Computed values

When S substituting for O in K3OBr (Pm-3m) (12.5% S) is calculated with HSE06, the calculated widest DOS gap near the Fermi level EF is 2.107 eV and the calculated highest occupied to lowest unoccupied eigenvalue gap is 2.107 eV. We ran HSE06 on a neutral Pb vacancy (site 1 of 3) in Pb5Se3Te2 (Immm) (30-atom cell) and found that its calculated widest DOS gap near the Fermi level EF is 0.957 eV and its calculated highest occupied to lowest unoccupied eigenvalue gap is 0.000 eV. We ran PBEsol0 on a neutral vacancy on the O sublattice (V_O) (site 4 of 5) in BiLa2O5 (No. 1) (supercell of 32 atoms) and found that its calculated widest DOS gap near the Fermi level EF is 3.172 eV and its calculated highest occupied to lowest unoccupied eigenvalue gap is 3.172 eV. Measurements on undoped Ta2O5 (phase not stated) find a band gap of 4.0 eV (approximate). We ran HSE06 on a neutral vacancy on the Ta sublattice (V_Ta) in tantalum pentoxide (Ta2O5) (No. 63) (supercell of 42 atoms) (remark: doubtful) and found that its calculated widest DOS gap near the Fermi level EF is 2.228 eV. We ran rSCAN on Si at the As position (Si_As) (site 6 of 6) in Al2Ga3InAs6 (No. 1) (site fraction 1/12) and found that its calculated widest DOS gap near the Fermi level EF is 0.644 eV and its calculated highest occupied to lowest unoccupied eigenvalue gap is 0.000 eV. When a neutral O interstitial in LaScGe2O7 (C2) (33-atom cell) is calculated with HISS, the calculated widest DOS gap near the Fermi level EF is 6.291 eV and the calculated highest occupied to lowest unoccupied eigenvalue gap is 6.291 eV. We ran HSEsol on Se at the At position (Se_At) (site 2 of 3) in NaK4At5 (No. 166) (site fraction 1/15) and found that its calculated widest DOS gap near the Fermi level EF is 1.989 eV, its calculated highest occupied to lowest unoccupied eigenvalue gap is 1.444 eV, its total magnetic moment per cell is 1 Bohr magnetons and its maximum spin magnetic moment on a single atom is 0.508 Bohr magnetons. When Ga at the B position (Ga_B) in magnesium boron nitride (Mg3BN3) (No. 123) (site fraction 1/8) is calculated with r²SCAN, the calculated widest DOS gap near the Fermi level EF is 0.651 eV and the calculated highest occupied to lowest unoccupied eigenvalue gap is 0.488 eV. When CsRbHgTe (F-43m) is calculated with PBE0, the calculated widest DOS gap near the Fermi level EF is 3.060 eV and the calculated highest occupied to lowest unoccupied eigenvalue gap is 3.060 eV. We ran r2SCAN+rVV10 on a freestanding sheet of GaInSeTe and found that its calculated widest DOS gap near the Fermi level EF is 0.793 eV and its calculated highest occupied to lowest unoccupied eigenvalue gap is 0.793 eV. When SnIn2MgAs4 (No. 121) is calculated with DD-r2SCANH, the calculated widest DOS gap near the Fermi level EF is 0.960 eV and the calculated highest occupied to lowest unoccupied eigenvalue gap is 0.960 eV. When Hg5Cd3Se8 (No. 6) is calculated with HSE06, the calculated widest DOS gap near the Fermi level EF is 0.392 eV and the calculated highest occupied to lowest unoccupied eigenvalue gap is 0.392 eV. We ran TM on Ca2Ta2O7 (Fd-3m) and found that its calculated widest DOS gap near the Fermi level EF is 2.497 eV and its calculated highest occupied to lowest unoccupied eigenvalue gap is 2.497 eV. We ran B1WC on a neutral S vacancy (4-fold site) in CaGaAlS4 (Cmcm) (56-atom cell) and found that its calculated widest DOS gap near the Fermi level EF is 2.623 eV and its calculated highest occupied to lowest unoccupied eigenvalue gap is 2.623 eV. We ran DD-RSH-CAM on Cd4Zn2Se5Te (Cm) and found that its calculated widest DOS gap near the Fermi level EF is 1.819 eV and its calculated highest occupied to lowest unoccupied eigenvalue gap is 1.819 eV. When V substituting for Nb in NbPO5 (P4/nmm) (1 in 4) is calculated with revTPSS, the calculated widest DOS gap near the Fermi level EF is 1.778 eV and the calculated highest occupied to lowest unoccupied eigenvalue gap is 1.778 eV. When a neutral vacancy on the S sublattice (V_S) (site 1 of 7) in P2S7 (No. 2) (supercell of 36 atoms) is calculated with HSE06+D3, the calculated widest DOS gap near the Fermi level EF is 2.728 eV and the calculated highest occupied to lowest unoccupied eigenvalue gap is 2.728 eV. We ran OFR2 on I at the S position (I_S) (3-fold site) in CuLaS2 (No. 14) (site fraction 1/16) and found that its calculated widest DOS gap near the Fermi level EF is 1.046 eV and its calculated highest occupied to lowest unoccupied eigenvalue gap is 0.000 eV. Experiment gives ZnS0.2Se0.8 (P63mc) a band gap of 2.84 eV (nanostructure, UV-vis absorption edge). When Zn5SSe4 (No. 82) is calculated with HSE06, the calculated widest DOS gap near the Fermi level EF is 2.592 eV and the calculated highest occupied to lowest unoccupied eigenvalue gap is 2.592 eV. We ran vdW-DF-C09 on AgBa8As5 (No. 82) and found that its calculated widest DOS gap near the Fermi level EF is 1.024 eV and its calculated highest occupied to lowest unoccupied eigenvalue gap is 1.024 eV. As measured, undoped BP (zinc blende, F-43m) has a band gap of 2.0 eV. When In at the B position (In_B) in zinc blende boron phosphide (No. 216) (site fraction 1/27) is calculated with DSH, the calculated widest DOS gap near the Fermi level EF is 1.735 eV and the calculated highest occupied to lowest unoccupied eigenvalue gap is 1.735 eV. When As at the O position (As_O) (site 4 of 4) in BaH2I2O7 (No. 15) (site fraction 1/14) is calculated with HSE06 (remark: doubtful), the calculated widest DOS gap near the Fermi level EF is 1.715 eV. Measurements on TeO2 (P41212) find a band gap of 3.69 eV (powder, 295 K, diffuse reflectance). When paratellurite (tellurium dioxide) is calculated with r2SCANh, the calculated widest DOS gap near the Fermi level EF is 4.109 eV and the calculated highest occupied to lowest unoccupied eigenvalue gap is 4.109 eV. When Si3C (R3) is calculated with HSE06, the calculated widest DOS gap near the Fermi level EF is 1.200 eV and the calculated highest occupied to lowest unoccupied eigenvalue gap is 1.200 eV.